First-principles data

1. trigonal ordered GaP0.5As0.5 in P3m1, trigonal, fixed In2PAs cell: PBE0 calculated smallest direct gap 0.503 eV [experimental value: GaP0.5As0.5 (alloy, F-43m): smallest direct gap = 2.04 eV (polycrystal, 1e+17 carriers per cm³, 300 K, electroreflectance)]
2. trigonal YScGaN3 in P3m1, trigonal, -3.6% biaxial strain parallel to (0001), zero out-of-plane strain: revPBE+SOC calculated smallest direct gap 1.617 eV
3. trigonal ordered AlTe0.25Se0.25S0.5 in P3m1, trigonal, at 1.5 gigapascals: HSE06@PBE calculated smallest direct gap 1.985 eV
4. rhombohedral PbCaZr2O6 in R3m, rhombohedral: DFT-PBE calculated smallest direct gap 3.953 eV
5. baddeleyite-type TiO2 in P21/c, monoclinic, +3% biaxial strain parallel to (100), zero out-of-plane strain: DFT-HSE06 calculated smallest direct gap 3.861 eV [experimental value: unstrained TiO2 (anatase, I41/amd): smallest direct gap = 3.98 eV (experiment quoted from earlier work)]
6. Y2InN3 in P-3m1, at 5 GPa: PBE+D3(BJ)-ATM calculated smallest direct gap 1.973 eV
7. rhombohedral ordered K0.5Li0.5TaO3 in R3, rhombohedral: DFT-r2SCAN calculated smallest direct gap 3.461 eV
8. trigonal ordered Sn0.5Ge0.5TiO4 in P3, trigonal, at 3 gigapascals: DFT (LDA) calculated smallest direct gap 3.541 eV
9. monoclinic YGaAl2N4 in C2/m, monoclinic, [100] axis strained uniaxially by +1%: DFT-r2SCAN calculated smallest direct gap 2.375 eV
10. cubic GaSb: DFT-HSE06 calculated smallest direct gap 0.283 eV [experimental value: band gap = 0.7 eV (cubic, 300 K)]
11. cubic PbZr3O4F6 in Fm-3m, cubic, at 16 gigapascals: DFT (LDA) calculated smallest direct gap 3.276 eV
12. Cs2HgTiF6 in Fm-3m, at 3 GPa: DFT-PBEsol calculated smallest direct gap 1.813 eV